DFT results

monoclinic AcAsCrO6 (C2)
functional: HSE
theoretical minimum direct band gap: 2.80 eV
theoretical band gap including spin-orbit coupling: 2.79 eV

triclinic C14H11ErN2O11 (P-1)
functional: HSE
remark: 4f levels left out
theoretical minimum direct band gap: 3.88 eV

monoclinic CaCrLaO6Ta (Pc)
functional: HSE
theoretical minimum direct band gap: 2.94 eV
theoretical band gap including spin-orbit coupling: 2.90 eV

trigonal Li2NiP2S6 (P312)
functional: HSE
theoretical minimum direct band gap: 2.81 eV

rhombohedral CdI8Mn3 (R-3m)
functional: HSE
theoretical minimum direct band gap: 2.68 eV
theoretical band gap including spin-orbit coupling: 2.39 eV

rhombohedral Cl6InNa2Sb (R3)
functional: HSE
theoretical minimum direct band gap: 3.55 eV
theoretical band gap including spin-orbit coupling: 3.19 eV
theoretical SOC-corrected minimum direct gap: 3.23 eV

SrCr2(P2O7)2 (P-1)
functional: HSE
theoretical minimum direct band gap: 4.68 eV

monoclinic Br3Lu2 (C2/m)
functional: HSE
theoretical minimum direct band gap: 1.53 eV
theoretical band gap including spin-orbit coupling: 1.25 eV

NASICON-type CaO24P6Ti4
functional: GW (G0W0 from r2SCAN)
theoretical minimum direct band gap: 5.49 eV
Z_VBM: 0.75
QP renormalization factor Z_CBM: 0.72

trigonal P2S8Yb3 (P-3m1)
functional: HSE
theoretical minimum direct band gap: 1.04 eV
theoretical band gap including spin-orbit coupling: 0.50 eV
theoretical SOC-corrected minimum direct gap: 0.54 eV

CaTeO3 (P21/c)
functional: HSE
theoretical minimum direct band gap: 4.44 eV
theoretical band gap including spin-orbit coupling: 4.43 eV
theoretical SOC-corrected minimum direct gap: 4.43 eV

hexagonal Cl9Rb3V2 (P6_3/mmc)
functional: r2SCAN+U+rVV10
theoretical minimum direct band gap: 1.21 eV

SrSb6S8I4 (P-1)
functional: r2SCAN+rVV10
theoretical minimum direct band gap: 1.81 eV
theoretical band gap including spin-orbit coupling: 1.69 eV

orthorhombic Ag3Cl8Pa (C222)
functional: r2SCAN+rVV10
theoretical minimum direct band gap: 1.33 eV
theoretical band gap including spin-orbit coupling: 1.13 eV

trigonal CdO6TeTh (P-31c)
functional: r²SCAN
theoretical minimum direct band gap: 3.63 eV
theoretical band gap including spin-orbit coupling: 3.50 eV

orthorhombic Cl4Hg3In4 (Amm2)
functional: r2SCAN+rVV10
theoretical minimum direct band gap: 0.97 eV
theoretical band gap including spin-orbit coupling: 0.73 eV

rhombohedral Be2CsF8U (R32)
functional: HSE
theoretical minimum direct band gap: 3.50 eV

Tl3Re2OCl10 (I4/mmm)
functional: HSE
theoretical minimum direct band gap: 1.25 eV

monoclinic Br6PuTi (C2/m)
functional: r2SCAN+U+rVV10
theoretical minimum direct band gap: 0.86 eV
theoretical band gap including spin-orbit coupling: 0.64 eV

monoclinic GeSe4Sn3 (Pm)
functional: HSE
theoretical minimum direct band gap: 1.43 eV
theoretical band gap including spin-orbit coupling: 0.91 eV
theoretical SOC-corrected minimum direct gap: 1.37 eV

NaLiNpBr6 (P-31c)
functional: HSE
theoretical minimum direct band gap: 3.04 eV

monoclinic CoLiO4P (C2/c)
functional: HSE
theoretical minimum direct band gap: 4.61 eV
experiment: CoLiO4P (Pnma): optical gap = 4.6 eV (powder, main absorption edge in diffuse reflectance)

triclinic C12H13N3O4S (P-1)
functional: HSE
theoretical minimum direct band gap: 2.15 eV
theoretical band gap including spin-orbit coupling: 2.06 eV

rhombohedral AlInO6Sr3 (R-3c)
functional: HSE
theoretical minimum direct band gap: 4.62 eV
theoretical band gap including spin-orbit coupling: 4.46 eV